First-principles data

Compound	Space group	System	measured	Method	Remark	Result
H8KN3	C222_1	point defect v_K^{0}, cell size N_atoms = 48	-	DD-r2SCANH	-	calculated largest E_g near the Fermi energy 3.410 eV; calculated energy gap between occupied and unoccupied states 1.168 eV; cell spin magnetic moment 1 μ_B; maximum local spin moment 0.180 μ_B
yttrium indate	P6_3cm	-	band gap = 3.8 eV (powder, diffuse reflectance edge)	DFT (LDA)	-	calculated largest E_g near the Fermi energy 2.112 eV; calculated energy gap between occupied and unoccupied states 2.112 eV
MnCd7As16	C2	close pair	-	DFT-r2SCAN	-	calculated largest E_g near the Fermi energy 0.577 eV; calculated energy gap between occupied and unoccupied states 0.577 eV
β-dialuminium titanium pentaoxide	Cmcm	point defect Ni_Al, doped with 12.5% nickel	-	DD-RSH-CAM	doubtful: the result may owe much to the strain of another method's geometry	calculated largest E_g near the Fermi energy 3.443 eV; calculated energy gap between occupied and unoccupied states 2.498 eV; maximum local spin moment 1.495 μ_B
O5TaV	Pnma	-	-	PBE0-1/3	-	calculated largest E_g near the Fermi energy 5.010 eV; calculated energy gap between occupied and unoccupied states 5.010 eV
MgMn2O8	-	point defect Re_Mn in a sheet, sublattice concentration 1/6	-	DFT-HSE06	-	calculated largest E_g near the Fermi energy 3.174 eV; calculated energy gap between occupied and unoccupied states 3.174 eV
Pb3SnTe4	R-3m	I substituting for Te (next to 3 Pb and 3 Sn), 1 in 16	-	DFT-HSE06	-	calculated largest E_g near the Fermi energy 0.744 eV; calculated energy gap between occupied and unoccupied states 0.000 eV
Si2GeSn	I212121	Ga substituting for Si (next to 2 Ge and 2 Si), 1 in 16	-	r2SCAN+rVV10	-	calculated largest E_g near the Fermi energy 0.363 eV; calculated energy gap between occupied and unoccupied states 0.000 eV
BaZrGeO5	C2/c	Al substituting for Ge, 1 in 4	-	r2SCANh	-	calculated largest E_g near the Fermi energy 3.299 eV; calculated energy gap between occupied and unoccupied states 1.937 eV; cell spin magnetic moment 1 μ_B; maximum local spin moment 0.724 μ_B
ordered Cd0.6Zn0.4S0.2Se0.8	Cm	point defect v_Se^{0} (next to 3 Cd and 1 Zn), cell size N_atoms = 30	-	DFT-HSE06	-	calculated largest E_g near the Fermi energy 1.845 eV; calculated energy gap between occupied and unoccupied states 1.845 eV
BrCl2OTa	C2/m	point defect S_Cl (2-fold site), sublattice concentration 1/12	-	RS-DDH	-	calculated largest E_g near the Fermi energy 3.097 eV; calculated energy gap between occupied and unoccupied states 3.097 eV; cell spin magnetic moment 1 μ_B; maximum local spin moment 0.552 μ_B
chalcopyrite silver aluminum ditelluride	-	point defect Co_Al, sublattice concentration 1/8	undoped AgAlTe2 (I-42d): band gap = 2.27 eV	DD-RSH-CAM	doubtful: the step to a band edge, which was taken from another method's bands, may not hold here	calculated largest E_g near the Fermi energy 1.595 eV
Ag2BaF8Ti	P2/m	point defect In_Ti, sublattice concentration 1/4	-	DFT-PBEsol	-	calculated largest E_g near the Fermi energy 1.981 eV; calculated energy gap between occupied and unoccupied states 0.000 eV
La3LuO6	R-3	neutral O vacancy (site 1 of 2), 40-atom cell	-	DFT-r2SCAN	-	calculated largest E_g near the Fermi energy 3.039 eV; calculated energy gap between occupied and unoccupied states 1.123 eV
scandium sesquiselenide	C2/c	point defect v_Se^{0} (site 2 of 2), cell size N_atoms = 30	undoped Sc2Se3 (Fddd): band gap = 2.13 eV	DFT-HSE06	doubtful: the moment doesn't fit the electron count, so bands are partly filled on this k-mesh	calculated largest E_g near the Fermi energy 0.946 eV; calculated energy gap between occupied and unoccupied states 0.000 eV; cell spin magnetic moment 1.25 μ_B; maximum local spin moment 0.134 μ_B
Zn3Al2Se6	R3	I substituting for Se (site 1 of 4), 1 in 24	-	EV93	-	calculated largest E_g near the Fermi energy 2.423 eV; calculated energy gap between occupied and unoccupied states 0.000 eV
K3NiO2	P4_12_12	-	-	AM05	doubtful	calculated largest E_g near the Fermi energy 0.959 eV
Mg2SnSiN4	P21	-	-	ωB97X	-	calculated largest E_g near the Fermi energy 8.747 eV; calculated energy gap between occupied and unoccupied states 8.747 eV
InNa2O4Rh	P2/m	point defect Cd_In, sublattice concentration 1/4	-	DD-r2SCANH	-	calculated largest E_g near the Fermi energy 2.462 eV; cell spin magnetic moment 1 μ_B; maximum local spin moment 0.153 μ_B
Cs2CuK2RbSb2	R-3m	point defect v_Cu^{0}, cell size N_atoms = 32	-	DFT (LDA)	doubtful: the moment doesn't fit the electron count, so bands are partly filled on this k-mesh	calculated largest E_g near the Fermi energy 0.620 eV; calculated energy gap between occupied and unoccupied states 0.000 eV
Br2FeH4O2	C2/m	-	-	DFT-HSE06	doubtful	calculated largest E_g near the Fermi energy 3.404 eV
Sr4Hf3ZrO12	P-1	-	-	r2SCAN50	-	calculated largest E_g near the Fermi energy 9.110 eV; calculated energy gap between occupied and unoccupied states 9.110 eV
InO6SbSr2	C2/m	point defect v_Sr^{0}, cell size N_atoms = 30	undoped InO6SbSr2 (P21/c): band gap = 4.2 eV (powder, diffuse reflectance)	r2SCAN+D4	-	calculated largest E_g near the Fermi energy 2.380 eV; calculated energy gap between occupied and unoccupied states 0.000 eV
Ge4SeTe3	Pmc21	-	-	mBJ	-	calculated largest E_g near the Fermi energy 0.647 eV; calculated energy gap between occupied and unoccupied states 0.647 eV